DFT results

lead titanium oxide (I4/mcm, #140) by PBE → mean clamped-ion dielectric constant 8.540, polarization-averaged long-wavelength refractive index 2.922 [experiment: PbTiO3 (P4mm): electronic permittivity = 7 (300 K), refractive index = 2.668 (ceramic, at 633 nm, 300 K, ellipsometry)]
Pb2NbSnO6 (Pmm2) by SevenNet-0 (machine-learned potential) (remark: without LO-TO splitting) → maximum zone-center phonon frequency (no LO-TO splitting) 762 cm^-1
Al₂Ga₃N₅ (R3m, #160), (0001) biaxial strain, ε = -0.75% by BLYP+D3(BJ) → calculated E_g^dir 2.635 eV [experiment: Al0.4Ga0.6N (alloy, wurtzite, P63mc): band gap = 4.22 eV (film, 295 K, optical transmission)]
chalcopyrite zinc silicon diarsenide, (100) biaxial strain, ε = -1% by PBEsol → volume 21.1 Å^3/atom
AlGa₂As₃ (P3m1, #156) by PBEsol → B_0 71 GPa
SnSi₅ (P3m1, #156) by PET-OMAD-S (machine-learned potential) → volume 22.1 Å^3/atom
21R-carborundum (R3m, #160), under uniaxial strain of -2% in the [11̄00] direction by PBEsol → lattice parameter a 3.038 angstrom, unit-cell parameter c 52.98 angstrom, calculated density 3.261 g/cm^3, mean NN distance 1.867 angstrom, min. Si–1NN distance 1.867 angstrom, longest Si bond length in the first coordination shell 1.892 angstrom [experiment: unstrained SiC (21R (ccchcch stacking), R3m): a = 3.073, c = 52.78 Å (hexagonal axes); unstrained SiC (6H, P63mc): density = 3210 kg/m³ (300 K)]
half-Heusler SnPdHf by r²SCAN → directionally averaged hole effective mass (harmonic mean) 0.459 m_e
rock-salt potassium hydride by PBEsol → mean clamped-ion dielectric constant 2.854
IrCuAl2 (P4/mmm) by PBE → c13 139.1 GPa, c33 195.7 GPa, c44 108.4 GPa, VRH Poisson's ratio 0.305, polycrystalline longitudinal sound velocity 5.242 km s⁻¹, S-wave velocity of the polycrystalline material 2.778 km s⁻¹
SnSi₅Ge₆ (Cm, #8), under uniaxial strain of +0.5% in the [010] direction by MACE-MPA-0 (machine-learned potential) → strain energy per atom 0.162 meV atom⁻¹, axial stress under uniaxial loading (tensile positive) 0.459 GPa
rhombohedral molybdenum(IV) selenide by LDA → min. optical phonon freq. at Γ (imag. as negative) 172.5 cm^-1